Simulation summary

BiIn₄Sb₃ [I4mm, #107], at 2 GPa / hybrid DFT (HSE06) / calculated electronic band gap: 0.0 eV
Cl₂Zn [I4̄2d, #122] / WC (remark: doubtful: it relaxed to a cell whose proportions differ from the given one's by over 8%) / volume per atom: 23 Å³/atom [lab value: Cl2Zn (P21/c): volume 25.10 Å³/atom (diffraction)]
ordered GeS₀.₅Te₀.₅ [Cm, #8], +1% biaxial strain in the (001) plane / r²SCAN0 / calculated electronic band gap: 1.4 eV
GaSe₂Y [R3̄m, #166] / PET-OMat-S (machine-learned potential) / lowest zone-center optical phonon frequency (negative if imaginary): 55.37 cm^-1
dhcp Pd / DFT (PBEsol) (remark: doubtful) / D(E) averaged from about 0.2 eV below to about 0.2 eV above EF: 2.166 states/eV per atom
CoPS [Pmn2₁, #31], +1% uniaxial strain along [100] / PET-OMat-S (machine-learned potential) / E_strained − E_unstrained: 0.816 meV per atom / applied uniaxial stress (σ > 0 for tension): 1.909 GPa
B₃InN₄ [P4̄3m, #215], at 3 GPa / DFT (r2SCAN) (remark: without LO-TO splitting) / highest-frequency Γ mode without LO–TO splitting: 1027 cm^-1
CaClNSr [R3m, #160] / DFT (r2SCAN) / crystallographic density Dx: 3.502 g/cm^3 / mean nearest-neighbour distance: 2.631 Å / a-axis lattice constant: 3.770 Å / lattice parameter c: 20.47 Å / mean distance d_avg of the 6 nearest atoms from the Cl site: 3.042 Å
Cl₄CsLi₂Rb [Amm2, #38] / PET-OMat-S (machine-learned potential) / bulk modulus B0: 17 GPa
Mo₅W₂Zr [I4/mmm, #139] / PET-OMat-S (machine-learned potential) / G_VRH: 94.23 GPa / Young's modulus (Voigt–Reuss–Hill average): 248.8 GPa / elastic constant C11: 354.0 GPa / elastic constant C12: 196.0 GPa / elastic constant C13: 149.0 GPa / elastic constant C33: 381.7 GPa
Ag₃Te₄V [P4̄3m, #215] / DFT-LDA (remark: without LO-TO splitting) / highest-frequency Γ mode without LO–TO splitting: 258 cm^-1
LaNaO₄Ti [P4/nmm, #129] / G0W0+BSE / refractive index at 589 nm including excitonic effects: 2.060